HfCo2P2 (P-3m1), (11-20) surface, 12.7 Å film / PBEsol / work function: 4.54 eV
Ru2EuAs2, film, in (101) orientation,, thickness ≈ 8 Å, Si substituted for the outermost As / r²SCAN / work function: 4.68 eV
FeSr2O3 (001) (Immm, No. 71), t_film = 12.4 Å / MVS / work function: 1.52 eV
Ti3Pd3Ge2Si, (10-10) film, about 11 Å thick (on the ordered crystal's own axes), with Ta for the outermost Ge / PBEsol / work function: 3.95 eV
VSe2 (P-6m2), sheet, 4 layers / rVV10 / work function: 5.45 eV; vs measured: VSe2 (P-3m1): work function = 5 eV (film, 1 layer, 300 K, synchrotron photoemission)
AgZrHf (110) (I4mm, No. 107), t_film = 11.3 Å / LDA / work function: 3.96 eV
NiIrScMg (110) (F-43m, No. 216), t_film = 4.4 Å / r2SCAN+rVV10 / work function: 3.65 eV
MoNb2Zr (110) (P4/mmm, No. 123), t_film = 9.1 Å / HSE06 / work function: 4.31 eV